DFT results

CsKH$_{2}$Br$_{4}$ (space group I422) by WC (remark: doubtful: it includes the strain energy of another functional's geometry) -> E$_{form}$ -1.15 eV per atom
MoPt$_{2}$Se$_{3}$Te$_{3}$ (space group P3m1) by HSE06 (remark: doubtful: it includes the strain energy of another functional's geometry) -> E$_{form}$ -0.33 eV per atom
Sc2OsPd (space group P4/mmm) by PET-OMat-S (machine-learned potential) -> E$_{form}$ -0.72 eV per atom
Ti$_{3}$S$_{2}$Se$_{2}$Te$_{2}$ (space group P3m1) by HSE06+D3(BJ) (remark: doubtful: it includes the strain energy of another functional's geometry) -> E$_{form}$ -1.01 eV per atom
AgCu (space group R$\bar{3}$m) by MACE-MPA-0 (machine-learned potential) -> E$_{form}$ 0.13 eV per atom
Sc4AuAg2In (space group R-3m) by HSE06 -> E$_{form}$ -0.52 eV per atom
LaPdCuZn (space group R3m) by r2SCAN+SOC -> E$_{form}$ -0.51 eV per atom
Ta$_{4}$Ni$_{3}$ (space group P6/mmm) by MACE-MPA-0 (machine-learned potential) -> E$_{form}$ -0.22 eV per atom
Rh2Co3PtAl2 (space group Pmmm) by r2SCAN -> E$_{form}$ -0.42 eV per atom
hexagonal Ni$_{2}$In by RPA@r2SCAN -> E$_{form}$ -0.04 eV per atom
NbWAgCu (space group Pmm2) by HSE06 (remark: doubtful: it includes the strain energy of another functional's geometry) -> E$_{form}$ 0.50 eV per atom
W$_{2}$VCo$_{2}$Si$_{4}$ (space group P3m1) by r2SCAN -> E$_{form}$ -0.04 eV per atom
FeGa$_{2}$ (space group P4/mmm) by LDA (remark: not the ground state; doubtful) -> E$_{form}$ -0.31 eV per atom
HfPd (space group P4/nmm) by SCAN -> E$_{form}$ -0.70 eV per atom; vs experiment: HfPd (Cmcm): formation enthalpy = -134.8 kJ/mol, or -0.6986 eV/atom (high-temperature mixing calorimetry at 1400 K)
Ta$_{2}$CrFe (space group P4$_{2}$/mmc) by MACE-MPA-0 (machine-learned potential) -> E$_{form}$ -0.14 eV per atom
TaP (space group P$\bar{6}$2m) by SCAN -> E$_{form}$ -0.33 eV per atom
VCu$_{5}$ (space group Cmmm) by OFR2 (remark: doubtful: it includes the strain energy of another functional's geometry) -> E$_{form}$ 0.13 eV per atom
W$_{2}$B$_{3}$ (space group Imm2) by LAK (remark: doubtful: it includes the strain energy of another functional's geometry) -> E$_{form}$ -0.25 eV per atom
ReWMo$_{2}$Se$_{8}$ (space group Imm2) by TM (remark: doubtful: it includes the strain energy of another functional's geometry) -> E$_{form}$ -0.56 eV per atom
MgSn$_{5}$S$_{6}$ (space group C2/m) by PBEsol -> E$_{form}$ -0.60 eV per atom
Rb2KAs (space group P63/mmc) by MACE-MPA-0 (machine-learned potential) -> E$_{form}$ -0.29 eV per atom
C$_{7}$H$_{7}$NO$_{2}$Se$_{4}$ (space group P2$_{1}$/c) by PBEsol+D3(BJ) (remark: doubtful: it includes the strain energy of another functional's geometry) -> E$_{form}$ -0.07 eV per atom
VPtSe4 (space group C2/m) by N12 (remark: doubtful: it includes the strain energy of another functional's geometry) -> E$_{form}$ -0.37 eV per atom
Zn$_{2}$HgSe$_{3}$ (space group P1) by r2SCAN+rVV10 -> E$_{form}$ -0.50 eV per atom